Computed values

Crystal; Symmetry; Theory; Result; measured
C2H5N9O; P21/c; r2SCAN+rVV10; average volume per atom 9.3 Å³ per atom; volume 9.88 Å³/atom (200 K, diffraction)
mullite-type Bi2Al4O9; -; r2SCAN; energy offset between the first and second valence bands 0.06 eV; -
PtGaO2; R-3m; r2SCAN; "elastic stiffness constant C11 329 GPa; elastic stiffness constant C12 136 GPa; elastic stiffness constant C13 114 GPa; elastic stiffness constant C33 662 GPa; elastic stiffness constant C44 58.8 GPa; elastic stiffness constant C14 2.6 GPa"; -
Sr2ZrPd3As4; P-4m2; r2SCAN; average volume per atom 21.0 Å³ per atom; -
ScCo6P4; P-6m2; r2SCAN; "shortest Co–P distance 2.17 Å; shortest Sc–P distance 2.70 Å"; -
MgCd2UO6; P21/c; r2SCAN; "electron mass parallel to the b-axis 34 m0; m_n* at 22° to the bc-plane normal 43 m0"; -
La2MgMnSe5; Cmc21; r2SCAN; "G 28.6 GPa; Young's modulus 74.5 GPa; Poisson's ratio σ 0.30; volumetric mass density 5.60 g/cm3; B 62.2 GPa; Ranganathan–Ostoja-Starzewski anisotropy index 0.12"; -
SrBiNbO6; P-31c; r2SCAN; electron effective mass m* 0.77 m0; -
ScZrMnNi3; R3m; r2SCAN; "Bader volume averaged over Sc sites 10.8 Å³; Bader volume averaged over Zr sites 14.8 Å³; Bader volume averaged over Mn sites 13.8 Å³; Bader volume averaged over Ni sites 15.4 Å³"; -
Pb5Bi17O23(PO4)5; Cm; r2SCAN; "per-atom electron population of the occupied Pb(6s) states 1.9; occupied Pb 6s band centre relative to the VBM -5.13 eV; per-atom electron population of the occupied Pb(6p) states 0.9; occupied Pb 6p band centre relative to the VBM -2.80 eV; per-atom electron population of the occupied Bi(6s) states 1.7; occupied Bi 6s band centre relative to the VBM -8.26 eV"; -
C13H8N4O; P-1; r2SCAN+rVV10; "electron effective mass for density of states calculations 3.5 m0; effective density of states at the conduction band edge at room temperature 1.7e+20 per cm³; ΔE to next CB 0.10 eV; valence-band hole effective mass 7.1 m0; density-of-states mass m_d* for holes 7.8 m0; effective density of states in the valence band at room temperature 5.5e+20 per cm³"; -
La4GeS3; R-3m; r2SCAN+rVV10; "CIE L* 59; colour parameter a* -5; yellowness (b*) 0.00; chroma C* 5"; -
CrN; P-6m2; r2SCAN; "bare plasma frequency ω_pl 2.82 eV; Fermi velocity v_F (rms) 2.67 ×10⁵ m/s; ρλ 17.1 ×10⁻¹⁶ Ω m²; ω_p,min 2.05 eV; plasma frequency along the direction where it is highest 3.92 eV; ρλ product along the best axis 9.50 ×10⁻¹⁶ Ω m²"; -
La6CoPdPt2; R3; r2SCAN; resistivity–mean free path product along the worst axis 39.2 ×10⁻¹⁶ Ω m²; -
Ta3VRu2; P4/mmm; r2SCAN; "unscreened free-electron (Drude) plasma energy 3.76 eV; lowest bare plasma energy over all polarisations 2.82 eV; position of the lowest plasmon resonance 16.12 eV; solar absorptivity of the opaque material 40 %; fraction of daylight transmitted by a 10-nm-thick film 16 %; width of the photon-energy range with hyperbolic dispersion 0.00 eV"; -
HfPd4Al5; P4/mmm; r2SCAN; density of states at the Fermi level with spin-orbit coupling 0.35 per eV per atom; -